First-principles data

ordered GaSe0.25S0.75 [P3m1]
functional: PET-MAD-S 1.6+D3(BJ) (machine-learned potential)
volume: 22.1 A^3/atom

TaNbP2 [Cm]
functional: PET-MAD-S 1.6 (machine-learned potential)
volume: 15.9 A^3/atom

fluorite TiO2 [Fm-3m]
functional: DFT-PBEsol
volume: 9.1 A^3/atom
experimental value: TiO2 (P42/mnm): volume 10.39 Å³/atom (diffraction)

Ni [Fm-3m]
functional: DFT-PBEsol
volume: 10.4 A^3/atom
experimental value: volume 10.94 Å³/atom (293 K, diffraction)

CoGe4Ni3 [Pm], under biaxial strain of -1.2% in the (001) plane
functional: DFT-PBEsol
volume: 12.9 A^3/atom

GdTe2Y [P-6m2]
functional: SevenNet-l3i5 (machine-learned potential)
volume: 30.2 A^3/atom

Al5Mg2 [I4/mmm], -2.4% axial strain in the [110] direction
functional: PET-OMAD-S (machine-learned potential)
volume: 17.5 A^3/atom

ordered Ta0.5Nb0.5Co2 [F-43m], -1% axial strain in the [001] direction
functional: DFT-PBEsol
volume: 12.2 A^3/atom